compound; space group; system; measured; functional; remark; maximum zone-center phonon frequency (no LO-TO splitting) [cm⁻¹]
SrSb₂O₄; C2/m; -; -; r²SCAN+D3(BJ); without LO-TO splitting; 749
Cu₂SiS₂Te; Imm2; pressurized to 8 GPa; -; PBEsol; without LO-TO splitting; 561
ordered Sn₀.₁Ge₀.₃Si₀.₆; I4̄m2; -3% [110] uniaxial strain, lateral dimensions fixed; -; PET-MAD-S 1.6 (machine-learned potential); without LO-TO splitting; 494
ordered Ge₀.₃₇₅Si₀.₆₂₅; R3m; +1.6% axial strain in the [0001] direction; -; PBEsol; without LO-TO splitting; 483
Ta2HfMoP4; Pmm2; -; -; MACE-MPA-0 (machine-learned potential); without LO-TO splitting; 261
LiNbRhTl; F-43m; -; -; PET-MAD-S 1.6+D3(BJ) (machine-learned potential); without LO-TO splitting; 354
Zn₆S₃Se₂Te; P3m1; (0001) plane strained biaxially by -0.75%; -; HSE06; without LO-TO splitting; 332
WS₂ (tungsten disulphide); P6₃mc; at the lattice parameters of SnS₂; unstrained WS2 (P63/mmc): highest zone-centre phonon 438.3 cm⁻¹ (powder, 300 K, infrared reflectance); r²SCAN+rVV10; without LO-TO splitting; 328
SnZnMn; P4/nmm; -; -; PBEsol; "not the ground state; without LO-TO splitting"; 247
SnLi₂Na₂O₄; C2/m; +1.5% axial strain in the [100] direction; -; r2SCAN; without LO-TO splitting; 605
α-PbO2-type GeO2; Pbcn; +4.5% shear strain between [010] and [100]; unstrained GeO2 (rutile, P42/mnm): highest zone-centre phonon 870 cm⁻¹ (B2g Raman); PBEsol; without LO-TO splitting; 793
InGaAl2Sb4; P-4m2; -; -; PBEsol; without LO-TO splitting; 323
Zn₃Al; R3̄m; (0001) plane strained biaxially by -1.5%; -; r2SCAN; without LO-TO splitting; 248
Al₂TeSe₄; I4/m; -; -; r2SCAN; without LO-TO splitting; 418
AlZn₄Pt₂Si; P6̄m2; -; -; PBEsol; without LO-TO splitting; 388
Ga₂RhMg₃; Immm; -2% axial strain in the [100] direction; -; r2SCAN; without LO-TO splitting; 298